DFT (PBEsol) run on trigonal BaSi2 (P-3m1) finished: formation enthalpy = -0.42 eV per atom [lab value: BaSi2 (Pnma): formation enthalpy = -140 kJ/mol (powder, Knudsen effusion vapour pressures)]
DFT (PBE) run on Li7Cu2N3 (lithium copper nitride) (R-3m, No. 166) finished: formation enthalpy = -0.35 eV per atom
DFT (PBEsol) run on Fe2Co4CdSi (iron cobalt cadmium silicide) (R-3m, No. 166) finished: formation enthalpy = -0.11 eV per atom
SevenNet-0 (machine-learned potential) run on intermetallic NiCuAl2 (Cm, No. 8) finished: formation enthalpy = -0.44 eV per atom
revPBE run on Al3NP2 (P3m1, No. 156) (remark: doubtful: it includes the strain energy of another functional's geometry) finished: formation enthalpy = -0.55 eV per atom
PET-OMat-S (machine-learned potential) run on Rh2MnSi (rhodium manganese silicide) (Fm-3m, No. 225) finished: formation enthalpy = -0.58 eV per atom
vdW-DF2 run on Zr8O13 (zirconium oxide) (R-3, No. 148) finished: formation enthalpy = -3.47 eV per atom
DFT (r2SCAN) run on AuBiTe2 (P3m1) (remark: doubtful: it includes the strain energy of another functional's geometry) finished: formation enthalpy = 0.04 eV per atom
DFT (PBE) run on intermetallic HfTaNi (Amm2, No. 38) finished: formation enthalpy = -0.21 eV per atom
DFT (LDA) run on BiSb3SeTe5 (Cm, No. 8) (remark: doubtful: it includes the strain energy of another functional's geometry) finished: formation enthalpy = -0.16 eV per atom
DFT (PBE) run on Cs4IrPtF12 (P-3m1) finished: formation enthalpy = -2.19 eV per atom
DFT (PBEsol) run on CsRbSnCl6 (F-43m) finished: formation enthalpy = -1.57 eV per atom